Calculated properties

Compound & Space group & Case & Functional & Result & experiment \\
\hline
In$_{3}$Se$_{4}$ & - & neutral In monovacancy (6-fold site) in a sheet, cell size N$_{atoms}$ = 28 & DFT (PBEsol) & density of states within about 0.4 eV of the Fermi level 0.129 states/eV per atom & - \\
Hf$_{5}$Zr$_{2}$N$_{7}$ & I4/mmm, no. 139 & Pb on the Hf site (site 1 of 3), x_Pb = 20% & r2SCAN+SOC & density of states within about 0.4 eV of the Fermi level 0.239 states/eV per atom & - \\
C38-type manganese aluminum germanide & - & - & DFT-LDA & density of states within about 0.4 eV of the Fermi level 0.625 states/eV per atom; spin polarisation near the Fermi level -32.58 %; largest spin moment on one atom 1.950 μB & ordered moment = 1.4 μB (powder, for Mn, neutron diffraction) \\
MgLa$_{2}$MoO$_{6}$ & R$\bar{3}$, no. 148 & neutral antisite Mg on the La sublattice, cell size N$_{atoms}$ = 30 & HSE06 hybrid DFT & density of states within about 0.4 eV of the Fermi level 0.115 states/eV per atom; spin polarisation near the Fermi level 100 %; net spin moment of the cell 5 μB; largest spin moment on one atom 1.070 μB & - \\